First-principles data

formula & space group & case & method & remark & result & measured \\
\hline
ZnLi$_{2}$GeTe$_{2}$Se$_{2}$ & P1, No. 1 & - & r2SCAN meta-GGA & - & computed band-gap energy 1.70 eV & - \\
Ru$_{3}$HfB & Pm$\bar{3}$m, No. 221 & - & SevenNet-l3i5 (machine-learned potential) & - & formation energy from the elements -0.55 eV atom⁻¹ & - \\
TaNbN2 & Pmm2 & - & DFT (PBEsol) & - & effective mass of electrons 0.46 m0 & - \\
AuZn2Al & I-4m2 & on the lattice of CuZn2Al & r2SCAN meta-GGA & - & avg. NN distance r$_{NN}$ 2.684 angstrom; average of the 12 shortest interatomic distances from the Au site 2.685 angstrom & - \\
pyrite-type platinum diphosphide & - & - & PET-MAD-S 1.6 (machine-learned potential) & - & average volume per atom 15.7 A^3/atom & volume 15.40 Å³/atom (diffraction) \\
In3AlAs2Sb2 & Cmm2 & +0.5% uniaxial strain along [010] & SevenNet-l3i5 (machine-learned potential) & - & average volume per atom 31.3 A^3/atom & - \\
ZnNiPtAg & I$\bar{4}$m2, No. 119 & using the MgPtNiZn cell parameters & HSE06 hybrid DFT & - & DOS within ~0.2 eV of E$_{F}$ 0.246 states/eV per atom; spin polarization near E$_{F}$ -8.04 %; largest local spin magnetic moment μ$_{spin}$ 0.934 μ_B & - \\
Mg$_{2}$CaAsSb & P3m1, No. 156 & - & vdW-DF & - & average volume per atom 27.3 A^3/atom & - \\
yttrium(III) selenide (Y$_{2}$Se$_{3}$) & C2/m, No. 12 & +3% equibiaxial strain in (001) & PET-OMat-S (machine-learned potential) & - & average volume per atom 30.3 A^3/atom & - \\
C11b PdTi$_{2}$ & - & - & r2SCAN meta-GGA & - & elastic stiffness constant C$_{13}$ 127.4 GPa; elastic stiffness constant C$_{33}$ 183.0 GPa; elastic stiffness constant C$_{44}$ 88.34 GPa; Poisson's ratio ν$_{H}$ in the Hill approximation 0.312; polycrystalline longitudinal sound velocity 5.849 km s⁻¹; transverse acoustic velocity v$_{T}$ in polycrystalline form 3.056 km s⁻¹ & - \\
VTa$_{5}$C$_{3}$ & P3m1, No. 156 & - & r2SCAN meta-GGA & - & room-temperature resistivity 22.0 μΩ cm & - \\
Ga$_{3}$In$_{2}$As$_{2}$Sb$_{3}$ & R3m, No. 160 & +0.5% equibiaxial strain in (10$\bar{1}$0) & PET-OMAD-S (machine-learned potential) & without LO-TO splitting & highest-frequency Γ mode without LO–TO splitting 238 cm⁻¹ & - \\
Zn$_{6}$S$_{3}$Se$_{2}$Te & P3m1, No. 156 & +0.75% equibiaxial strain in (0001) & DFT-LDA & - & average volume per atom 21.3 A^3/atom & - \\
W3Rh5 & Amm2 & - & HSE06 hybrid DFT & - & Debye temperature from elastic constants 448.9 K & - \\
Cs4ZnP2 & R-3m & (0001)-plane biaxial strain: -1.6% & r2SCAN meta-GGA & - & computed band-gap energy 1.22 eV & - \\
stishovite (silica) & - & -3% uniaxial deformation along [100], cell otherwise fixed & mBEEF & - & energy difference ΔE with respect to the unstrained lattice 10.89 meV per atom; uniaxial normal stress (compression negative) -14.38 GPa & - \\
Ba2SrZr3O9 & P63/mmc & - & r2SCAN meta-GGA & - & effective mass of electrons 0.60 m0 & - \\
Ba3Se2Te & P-3m1 & - & DD-RSH-CAM & - & computed band-gap energy 2.88 eV & - \\
ordered MgSe$_{0.5}$S$_{1.5}$ & Pm, No. 6 & - & PET-MAD-S 1.6 (machine-learned potential) & - & formation energy from the elements -1.00 eV atom⁻¹ & - \\
BaFBr & P$\bar{6}$m2, No. 187 & - & PET-OMAD-S (machine-learned potential) & - & average volume per atom 26.1 A^3/atom & BaFBr (P4/nmm): volume 25.20 Å³/atom (diffraction) \\
Mg2V2O7 & P-1 & +0.8% uniaxial strain along [100] & HSE06 hybrid DFT & - & computed minimum direct band gap 4.322 eV & - \\
GaInAg$_{2}$Te$_{4}$ & I$\bar{4}$, No. 82 & under 4 GPa pressure & GW (G0W0 from HSE06) & - & computed band-gap energy 1.59 eV & AgGa0.5In0.5Te2 (alloy, I-42d): band gap 1.12 eV (film, 295 K, optical absorption edge) \\
BeHF & I212121 & -1% biaxial strain in the (100) plane & r2SCAN meta-GGA & - & unit cell dimension a 4.058 angstrom; b-axis lattice constant 4.465 angstrom; lattice parameter c 6.731 angstrom; ρ 1.580 g/cm³; avg. NN distance r$_{NN}$ 1.472 angstrom; minimum first-shell distance around F 1.546 angstrom & - \\
PtSnZr$_{2}$Se$_{8}$ & P3m1, No. 156 & +1% equibiaxial strain in (0001) & r2SCAN+D3(BJ) & - & computed minimum direct band gap 0.998 eV & - \\